AuCu3-type YSn3 (space group Pm-3m) by PBEsol -> ρ 7.379 g cm⁻³, average nearest-neighbor distance 3.284 Å, cell parameter a 4.644 Å, mean distance between the yttrium site and the 12 closest atoms 3.284 Å [lab value: a = 4.667 Å (experimental value quoted from Kawashima et al.)]
NaLiLa2Se4 (space group P4/mmm) by PBE -> ρ 4.708 g cm⁻³, average nearest-neighbor distance 2.930 Å, cell parameter a 6.126 Å, length of lattice vector c 5.860 Å, mean distance between the lanthanum site and the 6 closest atoms 3.019 Å
CuWN2 (space group P63/mmc) by PBEsol -> ρ 11.78 g cm⁻³, average nearest-neighbor distance 2.115 Å, cell parameter a 2.903 Å, length of lattice vector c 10.64 Å, mean distance between the tungsten site and the 6 closest atoms 2.089 Å
AlTaO4 (space group C2/c) by PBEsol -> ρ 7.992 g cm⁻³, average nearest-neighbor distance 1.847 Å, cell parameter a 6.355 Å, unit-cell parameter b 10.01 Å, length of lattice vector c 4.712 Å, angle between the a and c axes of the conventional cell 131.1 degrees [lab value: AlTaO4 (alumotantite, Pbcn): density 7.47 g/cm³]
Ti7IrSi8 (space group Pm) by PBEsol -> ρ 5.450 g cm⁻³, average nearest-neighbor distance 2.464 Å, cell parameter a 6.314 Å, unit-cell parameter b 3.694 Å, length of lattice vector c 9.824 Å, angle between the a and c axes of the conventional cell 90.75 degrees
BiBPAs (space group R3m) by PBEsol -> ρ 6.483 g cm⁻³, average nearest-neighbor distance 2.164 Å, cell parameter a 3.548 Å, length of lattice vector c 22.95 Å, mean distance between the bismuth site and the 4 closest atoms 2.835 Å
Sr2TiHfO6 (space group I4/m) by PBE -> ρ 6.293 g cm⁻³, average nearest-neighbor distance 2.124 Å, cell parameter a 5.679 Å
Ru3Pb2Se2 (space group R-3m) by r2SCAN -> ρ 10.52 g cm⁻³, average nearest-neighbor distance 2.565 Å, cell parameter a 5.752 Å, length of lattice vector c 14.48 Å, mean distance between the ruthenium site and the 2 closest atoms 2.431 Å